Calculated properties

Compound & Space group & System & Functional & Remark & Result & measured \\
\hline
SnPbCdO₂Cl₂ & Cm & - & BEEF-vdW & - & formation energy -1.31 eV per atom & - \\
Ni8Al3B & P422 & - & DFT-HSE06 & without LO-TO splitting & highest zone-center phonon 576 cm⁻¹ & - \\
K$_{2}$CdSnS$_{4}$ & I$\bar{4}$2m, #121 & at a pressure of 4.5 GPa & DFT-r2SCAN & - & change in volume -11.85 % & - \\
TiRh$_{2}$Ni & P4/mmm, #123 & - & DFT-HSE06 & - & volume 13.0 Å³ per atom & - \\
CdSiF$_{6}$ & Fm$\bar{3}$m, #225 & - & r²SCAN+D4 & without LO-TO splitting & highest zone-center phonon 729 cm⁻¹ & - \\
InGa5P6 & P31m & - & PET-OMAD-S (machine-learned potential) & - & lowest optical phonon at the zone centre (negative if imaginary) 67.42 cm⁻¹; mean lattice thermal conductivity at 300 K 45.91 W/(m K); lattice thermal conductivity across the c axis at 300 K 45.68 W/(m K); lattice thermal conductivity along the c axis at 300 K 46.37 W/(m K); mean lattice thermal conductivity at 300 K with a single isotope of each element 47.59 W/(m K) & - \\
K3VO4 & I-42m & +2% biaxial strain in the (001) plane, other dimensions held & DFT-r2SCAN & - & calculated smallest direct gap 4.130 eV & - \\
MgTe & Fm$\bar{3}$m, #225 & +3% (111) biaxial strain & DFT-PBEsol & - & volume 26.8 Å³ per atom & unstrained MgTe (P63mc): volume 32.42 Å³/atom (diffraction) \\
zinc-blende MgSe & - & -1.2% (001) biaxial strain & DFT (LDA) & - & energy relative to the unstrained cell 1.021 meV/atom; mean in-plane stress, positive in tension -0.535 GPa & - \\
ordered Si$_{0.5}$Ge$_{0.5}$C & Ama2, #40 & - & DFT-r2SCAN & - & formation energy 0.87 eV per atom & - \\
orthorhombic LaYO$_{3}$ & Pnma, #62 & at a pressure of 9 GPa & rev-vdW-DF2 & - & calculated band gap 4.45 eV & - \\
ordered KInSi$_{0.5}$Ge$_{1.5}$O$_{6}$ & P1, #1 & - & DFT-r2SCAN & - & lowest optical phonon at the zone centre (negative if imaginary) 75.54 cm⁻¹; mean electronic relative permittivity 3.185; long-wavelength refractive index (mean over directions) 1.785 & - \\
SnGeSeTe & R3m & -3% biaxial strain in the (0001) plane & DFT-PBEsol & - & volume 25.7 Å³ per atom & - \\
ordered YHf$_{0.75}$Zr$_{0.25}$Sb & C2/m, #12 & - & optB88-vdW & - & density of states within about 0.4 eV of the Fermi level 0.955 states/eV per atom & - \\
MgAgZn2 & I4/mmm & - & DFT-r2SCAN & - & volume 16.0 Å³ per atom & - \\
YCuZnAl & R3m, #160 & - & PET-MAD-S 1.6 (machine-learned potential) & - & elastic constant C44 45.57 GPa; Poisson's ratio (Hill average) 0.248; longitudinal speed of sound in a polycrystal 5.061 km/s; transverse speed of sound in a polycrystal 2.929 km/s; elastic Debye temperature 366.5 K & - \\